Calculated properties

1. (10$\bar{1}$0)-oriented MoRu$_{3}$ surface in P$\bar{6}$m2: DFT-LDA γ$_{surf}$ 3.17 J m⁻²
2. (110)-oriented HfRhCu$_{2}$ surface in F$\bar{4}$3m: r2SCAN+rVV10 work function Φ 4.44 eV
3. triclinic BiTaO$_{4}$: r2SCAN+rVV10 V/N 13.4 Å^3/atom; vs observed: BiTaO4 (Pnna): volume 13.72 Å³/atom (diffraction)
4. CaBe$_{2}$N$_{2}$ in I4/mcm, neutral nitrogen vacancy ($\mathrm{V_{N}}$), N-rich: r2SCAN+rVV10 E$_{f}$ 5.45 eV
5. Zr$_{3}$Ga in Pm$\bar{3}$m: GGA-PBEsol calculated band gap 0.00 eV
6. VMo2O6 in P42/mnm, start: HSE06: DFT (HSE06) energy gap E$_{g}$ of the HSE06 starting point for one-shot GW 0.73 eV
7. LaYbSe$_{3}$ in Cmcm: r2SCAN+rVV10 formation energy -2.13 eV atom⁻¹
8. Mg2Pt5Ge in Cmmm, (221) surface: RPBE RPBE adsorption energy of H -0.54 eV, OH adsorption energy using the revised PBE functional of Hammer, Hansen and Nørskov 0.08 eV, RPBE adsorption energy of H relative to that of OH -0.62 eV
9. Sr4Al6O12S in I-43m: HSE calculated smallest valence-to-conduction band separation at the same k-point 4.46 eV
10. Si$_{3}$As$_{4}$ in P$\bar{4}$3m, non-spin-polarized: r²SCAN calculated density 4.22 g/cc, E$_{coh}$ 3.69 eV atom⁻¹
11. Nb$_{4}$W$_{2}$Mo$_{3}$ in P$\bar{3}$m1: r²SCAN V/N 16.6 Å^3/atom
12. Ca$_{3}$Mn$_{2}$O$_{7}$ in Cmc2$_{1}$: HSE06, on the structure from r2SCAN, of the electrons alone, at long wavelengths optical anisotropy Δn 0.086, refractive index (RI) 2.354
13. (010)-oriented CrB-type LaGa surface in Cmcm: r²SCAN E$_{ad}$ (intact CO$_{2}$, r2SCAN) -2.49 eV
14. CsHgScTe3 in Cmcm, (010) surface: r2SCAN+rVV10 (remark: about 1.8 eV more on a face of like energy) electron affinity χ from a semilocal functional 1.46 eV, semilocal IP 2.49 eV
15. Ti2BN in Cmcm: r²SCAN formation energy of the most stable exchange antisite pair 6.90 eV
16. Ce2Ru3Ir3B4 in P6/mmm: r²SCAN V/N 13.3 Å^3/atom
17. RbPaO3 in Pm-3m: r²SCAN (remark: no self-trapped carrier was found) stabilisation energy of the self-trapped hole relative to the delocalised hole 0.00 eV
18. Dy$_{2}$GaSi in P2$_{1}$/m: r²SCAN formation energy -0.85 eV atom⁻¹
19. SrZr2N3 in Pnma: r²SCAN calculated density 6.26 g/cc, energy above the convex hull of competing phases 178 meV atom⁻¹, E$_{coh}$ 6.11 eV atom⁻¹, DOS at E$_{F}$ 0.20 per eV per atom
20. ecandrewsite (ZnTiO$_{3}$): a fit to the RPA's screening (on r2SCAN's bands) reciprocal screening length 1.46 Å⁻¹
21. CaAgBi in P63/mmc: r²SCAN magnetic moment per atom 0.00 μB per atom
22. Be$_{8}$Sn$_{8}$BiAs$_{12}$P$_{3}$ in C2: r2SCANh calculated band gap in the presence of spin-orbit coupling 1.02 eV, calculated density 5.22 g/cc, energy above the convex hull of competing phases 31 meV atom⁻¹
23. ZnAl$_{2}$O$_{4}$ spinel in Fd$\bar{3}$m, neutral oxygen vacancy ($\mathrm{V_{O}}$), O-rich: r2SCAN+U E$_{f}$ 6.43 eV
24. Co21Al2B6 in Fm-3m: r²SCAN V/N 9.7 Å^3/atom